Benchmark for CI4 (I-42m)

### Lattice constant c
| source | value | notes |
|---|---|---|
| r²SCAN+D3(BJ) | 9.645 Å | calculated |
| HSE06+D3 | 9.772 Å | calculated |
| measured | 9.576 Å | 298 K, neutron powder diffraction |
| measured | 9.558 Å | - |

### Lattice constant a
| source | value | notes |
|---|---|---|
| r²SCAN+D3(BJ) | 6.222 Å | calculated |
| HSE06+D3 | 6.452 Å | calculated |
| measured | 6.42 Å | 298 K, neutron powder diffraction |
| measured | 6.409 Å | - |